Calculated properties

ScNi2Si3 (I4/mmm) (ε_[100] = +3%, uniaxial) was studied in PET-MAD-S 1.6 (machine-learned potential), where its volume per atom equals 14.3 A^3/atom.
Mg5PbSSe5 (R3) was studied in PET-OMAD-S (machine-learned potential) (remark: without LO-TO splitting), where its highest optical phonon frequency at Γ equals 300 cm-1.
Ir8Ge (I4/mmm) ((110) in-plane biaxial strain of +3%) was studied in r²SCAN, where its computed bandgap equals 0.00 eV.
Nb3Ru4Al (R-3m) (cell parameters taken from Nb3Ru4In) was studied in PET-MAD-S 1.6 (machine-learned potential), where its polycrystalline shear modulus in the Voigt-Reuss-Hill approximation equals 67.12 GPa, its Young's modulus (Voigt–Reuss–Hill average) equals 178.1 GPa, its elastic modulus C11 equals 253.2 GPa, its elastic modulus C12 equals 123.0 GPa, its elastic modulus C13 equals 127.3 GPa and its elastic modulus C33 equals 279.4 GPa.
Within LDA, VPtS4 (Cm) (magnetic configuration: parallel) is found to have a largest local spin magnetic moment μ_spin of 0.723 Bohr magnetons.
Within SCAN, B11 TiAu (P4/nmm) (-1.6% uniaxial strain along [001]) is found to have an average DOS within approximately ±0.2 eV of the Fermi level of 0.520 states/eV per atom, an average Fermi velocity of 4.075 10⁵ m/s, a strain energy of 1.501 meV per atom and a uniaxial stress σ (positive in tension) of -2.145 GPa.
Au2AlGaO4 (R-3m) was studied in r2SCAN+D3(BJ)-ATM (remark: without LO-TO splitting), where its highest optical phonon frequency at Γ equals 741 cm-1.
Within HSEsol, Ge2SnSSe2 (C2) (C2 ordering, 50% unlike pairs) (remark: doubtful: it includes the strain energy of another functional's geometry) is found to have a total energy with respect to the Imm2-ordered phase of -2.379 meV per atom.
Cd2MnPN4 (Fmm2) was studied in r2SCAN-L, where its total magnetic moment per atom equals 0.00 Bohr magnetons per atom.
Within SevenNet-l3i5 (machine-learned potential), MnRu2Al3 (P4/mmm) (remark: without LO-TO splitting) is found to have a highest optical phonon frequency at Γ of 355 cm-1.
Mg6GeO8 (Fm-3m) ((001) in-plane biaxial strain of -0.8%) was studied in DD-r2SCANH, where its computed bandgap equals 8.10 eV.
CaAl2ZrO6 (R32) was studied in PBEsol (remark: without LO-TO splitting), where its highest optical phonon frequency at Γ equals 778 cm-1.
C12H11Cl3CoN6 (P-1) (0.5 GPa) was studied in SevenNet-0+D3(BJ) (machine-learned potential), where its volume per atom equals 10.7 A^3/atom. Measurements on C12H11Cl3CoN6 (P-1) at ambient pressure find a volume of 11.87 Å³/atom (100 K, diffraction).
SnPTe3 (P21/m) (cell parameters taken from SnAsTe3) was studied in r²SCAN, where its power reflection coefficient at 589 nm equals 52.07 %, its optical constant n at 589 nm equals 3.370, its k at 589 nm equals 3.004, its optical constant n at 193 nm equals 0.992 and its k at 193 nm equals 1.918.
LuAl2CNO (R-3m) was studied in MACE-MPA-0+D3(BJ) (machine-learned potential) (remark: without LO-TO splitting), where its highest optical phonon frequency at Γ equals 743 cm-1.
Within PBEsol, NbAu7 (Fm-3m) (remark: doubtful: the cells may be in different spin or electronic states, so their differences needn't come from the stated change) is found to have a polycrystalline shear modulus in the Voigt-Reuss-Hill approximation of 23.72 GPa, a Young's modulus (Voigt–Reuss–Hill average) of 68.14 GPa, an elastic modulus C11 of 197.0 GPa, an elastic modulus C12 of 168.5 GPa and an elastic modulus C44 of 33.44 GPa.